First-principles data

[SOGGA] Ca₃OSi [Imma], [010] axis strained uniaxially by -1%: volume = 20.1 Å³ per atom [expt.: unstrained Ca3OSi (Pnma): volume 20.98 Å³/atom (diffraction)]
[DFT-PBEsol] FeInMn₆O₂ [Fm3̄m], biaxially strained by -3.6% in the (001) plane: volume = 11.5 Å³ per atom
[DFT-PBEsol] PuB2C [R-3m]: volume = 10.9 Å³ per atom
[PET-OMat-S+D3(BJ) (machine-learned potential)] Cl₃Si [R3̄]: volume = 29.4 Å³ per atom
[DFT (r2SCAN)] CoIrMgZr [P4/nmm]: volume = 16.0 Å³ per atom
[BEEF-vdW] NbMo2S4Se2 [P3m1]: volume = 21.2 Å³ per atom
[SevenNet-0 (machine-learned potential)] Ag₂BaGeSSe₃ [Cm], [100] axis strained uniaxially by -2.25%: volume = 26.9 Å³ per atom
[WC] CdLi₂STe [P3m1], biaxially strained by +4.5% in the (0001) plane: volume = 22.9 Å³ per atom
[SevenNet-l3i5 (machine-learned potential)] PbCdSe2 [P3m1], at 2 GPa: volume = 32.9 Å³ per atom
[PET-MAD-S 1.6 (machine-learned potential)] Ag₂CuIn₄ [C2/m], under 1 GPa pressure: volume = 20.8 Å³ per atom
[DFT-PBEsol] Sr2NiAuAl4 [Amm2]: volume = 21.5 Å³ per atom
[DFT-PBEsol] Co₅Cr [Cmmm] (remark: doubtful): volume = 10.3 Å³ per atom
[DFT-PBEsol] Ag₄Co₃Cu₅ [P3m1]: volume = 13.1 Å³ per atom
[SevenNet-0 (machine-learned potential)] MnO₂Pt [R3̄m]: volume = 12.1 Å³ per atom
[DFT-PBEsol] copper(I) hexafluoroantimonate [Fm3̄m]: volume = 16.2 Å³ per atom
[DFT (r2SCAN)] Al₃Hg₂Rh [R3̄m], under 10 GPa pressure: volume = 16.1 Å³ per atom
[DFT (r2SCAN)] Ba2NiLi3Si2 [P3m1]: volume = 22.5 Å³ per atom
[TM] Al₄GaN₂P₃ [I4̄m2], [001] axis strained uniaxially by -0.5%: volume = 15.5 Å³ per atom
[WC] Na2SnI4 [Cmmm]: volume = 37.5 Å³ per atom
[SevenNet-l3i5 (machine-learned potential)] potassium tetratitanate [C2/m], under 8 GPa pressure: volume = 12.5 Å³ per atom
[r2SCAN+D3(BJ)-ATM] C₉H₄Cl₃IO [P1̄], under 6 GPa pressure: volume = 11.8 Å³ per atom [expt.: C9H4Cl3IO (P-1) at ambient pressure: volume 15.76 Å³/atom (296 K, diffraction)]
[DFT-PBEsol] C₃LuN₆Sc [R3]: volume = 14.2 Å³ per atom
[DFT (r2SCAN)] C₃SiZr₈ [R3̄m]: volume = 19.0 Å³ per atom
[hybrid DFT (HSE06)] HfO₄Sn [Cmmm]: volume = 12.2 Å³ per atom
[DFT-PBEsol] GeSi₈Sn [Imm2], [001] axis strained uniaxially by -1%: volume = 21.4 Å³ per atom
[DFT-PBEsol] Y5ScNi2Zn4 [C2/m], +2% biaxial strain in the (001) plane: volume = 20.5 Å³ per atom
[DFT (r2SCAN)] CoFeNi₃ [R3m], under 8 GPa pressure: volume = 10.4 Å³ per atom
[SevenNet-l3i5 (machine-learned potential)] ThSi2-type yttrium disilicide [I4₁/amd], biaxially strained by -0.5% in the (110) plane: volume = 19.3 Å³ per atom [expt.: unstrained YSi2 (P6/mmm): volume 17.71 Å³/atom (diffraction)]
[DFT (r2SCAN)] Ge₂NiPt₂ [P4/mbm], under 5 GPa pressure: volume = 14.5 Å³ per atom
[DFT-PBEsol] copper cadmium tin sulfide [Fmm2]: volume = 20.7 Å³ per atom
[DFT (r2SCAN)] TaNbB3 [Amm2], +1% uniaxial strain along [010]: volume = 10.1 Å³ per atom
[OFR2] ZrGe2 [P4/nmm]: volume = 18.8 Å³ per atom [expt.: ZrGe2 (Cmcm): volume 17.78 Å³/atom (diffraction)]